LuGaO<sub>3</sub> [P6<sub>3</sub>/mmc] | a fit to the RPA's screening (on r²SCAN's bands) | range-separation parameter μ 1.47 Å⁻¹
Cs2RbAu3As2 [R-3m] | r2SCAN | ρ 6.80 g/cm^3 | E<sub>coh</sub> per atom 2.84 eV per atom
TlTaCl6 [F-43m], no spin | r2SCAN | mean atomic volume 31 Å3/atom
CaO<sub>6</sub> [Fddd] | r2SCAN | ρ 2.72 g/cm^3 | energy relative to competing phases 192 meV/atom | E<sub>coh</sub> per atom 3.48 eV per atom
AgAuSe<sub>3</sub> [C2/c] | r²SCAN+rVV10 | mean atomic volume 26 Å3/atom
Na2PtH4 [I4/mmm], start: r²SCAN | GW (G₀W₀@r²SCAN) | calculated band gap 4.5 eV
CsInBr<sub>4</sub> [I4<sub>1</sub>/a] | r²SCAN+rVV10 | mean atomic volume 40 Å3/atom
LiNbI2Br4 [C2] | HSEsol | enthalpy of formation -1.0 eV per atom
brucite-type slaked lime | PBE | mean atomic volume 11 Å3/atom [experimental value: volume 11.04 Å³/atom (diffraction)]
Bi<sub>2</sub>Si<sub>2</sub>O<sub>7</sub> [C2] | r2SCAN | ρ 5.64 g/cm^3 | E<sub>coh</sub> per atom 5.25 eV per atom
TiNbAlB<sub>6</sub> [P-6m2] | r2SCAN | magnetic moment per atom 0.0 μB/atom
RbSi<sub>3</sub>As<sub>3</sub> [Pmn2<sub>1</sub>] | HSE06 | calculated band gap 1.4 eV
ZrHg [Pm-3m], no spin | r2SCAN | bulk modulus K 117 GPa
sodium ditungstate [Cmc2<sub>1</sub>] | r2SCAN | magnetic moment per atom 0.0 μB/atom
Fr<sub>2</sub>NaLaCl<sub>6</sub> [P-3m1] | r²SCAN0 | magnetic moment per atom 0.0 μB/atom
scheelite-type SrZnF<sub>4</sub> | r2SCAN | ρ 4.41 g/cm^3 | energy relative to competing phases 17 meV/atom | E<sub>coh</sub> per atom 4.53 eV per atom